Simulation summary

TPSS gives PbSiSn$_{2}$ [P-4m2] a volume of 33.2 Å³ per atom.
PET-OMat-S (machine-learned potential) predicts that zinc-blende tin carbide has a volume of 16.4 Å³ per atom.
PET-OMat-S (machine-learned potential) predicts that HfZrCu2Si4 [P4mm] (+2% biaxial strain in the (001) plane) has a volume of 15.8 Å³ per atom.
PET-OMat-S (machine-learned potential) predicts that Nb3W4Mo [Cmm2] (+1% biaxial strain in the (001) plane) has a volume of 17.0 Å³ per atom.
rev-vdW-DF2 predicts that WMo3Te8 [Imm2] (+3% biaxial strain in the (010) plane) has a volume of 26.5 Å³ per atom.
DFT (LDA) gives MgTe$_{2}$Zn [R3m] a volume of 29.4 Å³ per atom.
DFT (LDA) gives MnTe [P63/mmc] a volume of 21.5 Å³ per atom. As measured, it has a volume of 24.89 Å³/atom (diffraction).
PET-OMAD-S (machine-learned potential) gives Au$_{2}$BaCaSi$_{2}$ [Pmm2] (under uniaxial strain of -4.5% in the [001] direction) a volume of 23.7 Å³ per atom.
DFT-PBE gives GeRh$_{4}$Si$_{6}$V$_{4}$ [I4/mmm] a volume of 13.8 Å³ per atom.
DFT-r2SCAN predicts that GePb$_{2}$Si$_{5}$ [Cm] (under uniaxial strain of -2% in the [010] direction) has a volume of 24.4 Å³ per atom.
GFN1-xTB (tight binding) gives As$_{3}$In$_{4}$N [P-43m] a volume of 24.6 Å³ per atom.
DFT-r2SCAN gives N$_{2}$NbV [Pmm2] a volume of 9.7 Å³ per atom.